TiTaAlC (P-6m2, hexagonal) by HSE06 → calculated band gap E_g 0.00 eV
Cd4Zn2SeS3Te2 (C2, monoclinic), -4.5% biaxial strain in the (001) plane by HSE06 → calculated band gap E_g 1.55 eV
Ba2PtO4 (Pbam, orthorhombic) by HSE12 → calculated band gap E_g 2.87 eV
ordered La2Se2.5S0.5 (P-1, triclinic) by HSE06 → calculated band gap E_g 2.28 eV
ordered Cs0.5Rb1.5TlAgTe2 (Pm, monoclinic), on the lattice of CsRb3Tl2In2Te4 by HSE06 → calculated band gap E_g 1.80 eV
BaBi2ZrO6 (R-3, rhombohedral), at 3 GPa by HSE06 → calculated band gap E_g 3.74 eV
OsSbS (P21/c, monoclinic) by r2SCANh → calculated band gap E_g 1.86 eV; vs measured: band gap = 1.2 eV (powder, 300 K, handbook value)
K3NaSe4O10 (Pm) by PBEsol → calculated band gap E_g 1.81 eV
CuSiSO2 (Pmc21, orthorhombic), at 4 GPa by HSE06 (remark: doubtful) → calculated band gap E_g 0.37 eV
ordered YSi0.75Ge1.25 (C2, monoclinic) by HSE06 → calculated band gap E_g 0.00 eV
LiLaNBr (R3m, rhombohedral) by HSE06 → calculated band gap E_g 3.19 eV
Mo3S5Se (R3, rhombohedral) by PBEsol+DMFT → calculated band gap E_g 0.44 eV
LaCo2GeSi (I4mm, tetragonal) by r2SCAN+rVV10 → calculated band gap E_g 0.00 eV
NaInSeTe (R3m, rhombohedral) by HSE06 → calculated band gap E_g 1.27 eV
β-BeO, -1.2% biaxial strain in the (100) plane by TASK → calculated band gap E_g 9.71 eV; vs measured: unstrained BeO (wurtzite, P63mc): band gap = 10.6 eV
Li3InAl2S6 (I-4) by DD-r2SCANH → calculated band gap E_g 5.16 eV
ordered Y2Se1.5S0.5Te (C2, monoclinic) by LDA → calculated band gap E_g 1.42 eV
CaSiAs2 (I-42d, tetragonal) by HSE06 → calculated band gap E_g 1.56 eV
AuSn2 (R-3m), +1.5% shear strain between [11-20] and [0001] by LDA+SOC → calculated band gap E_g 0.00 eV; vs measured: unstrained AuSn2 (Pbca): band gap = 0 eV (a metal, no gap)
MgZn5SSe5 (Pm, monoclinic) by DD-r2SCANH → calculated band gap E_g 3.13 eV
LaRuGeSi2 (Fmm2, orthorhombic) by r2SCAN+SOC → calculated band gap E_g 0.00 eV
B8 AlAs by M06-SX → calculated band gap E_g 0.00 eV; vs measured: AlAs (zincblende, F-43m): band gap = 2.15 eV (300 K, indirect, excitonic gap, photoluminescence)
rhombohedral BaTiO3 (R3m, rhombohedral), +0.5% uniaxial strain along [11-20] by GW (G0W0 from HSE06) → calculated band gap E_g 4.19 eV; vs measured: unstrained BaTiO3 (tetragonal, P4mm): band gap = 3.3 eV
Pb2Sn3HgSe6 (Cm, monoclinic), on the lattice of Pb2Sn3HgS6 by rVV10 → calculated band gap E_g 0.00 eV
Al6PAs5 (P-4m2, tetragonal), at 3 GPa by r2SCAN → calculated band gap E_g 1.66 eV
ordered Mg0.5Cd0.25Zn0.25S (Cm, monoclinic) by r2SCAN → calculated band gap E_g 2.85 eV
Li3Zn (P4/mmm, tetragonal) by HSE12 (remark: doubtful: it relaxed to a cell whose proportions differ from the given one's by over 8%) → calculated band gap E_g 0.00 eV
MgScCu2 (Fm-3m), +1% biaxial strain in the (111) plane by HSE06 → calculated band gap E_g 0.00 eV
CaCd4Zn2 (I4/mmm) by HSE06 → calculated band gap E_g 0.00 eV
Sr2ScBiO6 (R-3) by DD-RSH-CAM → calculated band gap E_g 5.01 eV
V2NiSi2 (P4/mbm, tetragonal) by r2SCAN+rVV10 → calculated band gap E_g 0.00 eV
BaSrAuAs (F-43m, cubic), on the lattice of BaSrAuSb by HSE06 → calculated band gap E_g 0.93 eV